DFT results

According to DFT-PBEsol, AuHg2InS4 (Pmn2_1) has a V/N of 24 Å³ per atom. At the GFN1-xTB (tight binding) level, Ga3Al2As3PSb (C2) shows a V/N of 24 Å³ per atom. According to vdW-DF, LaPt4 (I4/mmm) has a V/N of 21 Å³ per atom. At the hybrid DFT (HSE06) level, Hf4Zr4Ir4CoNi3 (P-43m) shows a V/N of 17 Å³ per atom. According to DFT-PBEsol, FePtNi2 (I-4m2) has a V/N of 12 Å³ per atom. According to hybrid DFT (HSE06), ordered Li3AcAs1.5P0.5 (Cm) has a V/N of 20 Å³ per atom. According to SevenNet-0 (machine-learned potential), HfPd3Al2 (P-3m1) has a V/N of 16 Å³ per atom. According to DFT (r2SCAN), Cr4Fe (I4/m) has a V/N of 11 Å³ per atom. At the DFT-PBEsol level, SrCu4Sn2 (I4/mcm) shows a V/N of 18 Å³ per atom. According to PET-MAD-S 1.6 (machine-learned potential), ZrWMoN2 (Cc) has a V/N of 12 Å³ per atom. At the DFT-PBEsol level, ordered Ti2MnRh2AuAl1.5Ga0.5 (Fmm2) shows a V/N of 14 Å³ per atom. At the DFT (r2SCAN) level, HfTaNbWSi2 (Cm) shows a V/N of 16 Å³ per atom. At the SevenNet-0 (machine-learned potential) level, PrCo2Si2 (I4/mmm) shows a V/N of 16 Å³ per atom. Measurements on TiCr2 (P63/mmc) find a volume of 14.05 Å³/atom (diffraction). At the MACE-MPA-0 (machine-learned potential) level, C15 TiCr2 shows a V/N of 14 Å³ per atom. At the DFT-PBEsol level, CdHg2S3 (Cmc2_1) shows a V/N of 25 Å³ per atom. According to DFT (r2SCAN), Ti3Rh6FeCo2 (C2/m) (remark: not the ground state; doubtful: it relaxed to a cell whose proportions differ from the given one's by over 8%) has a V/N of 14 Å³ per atom.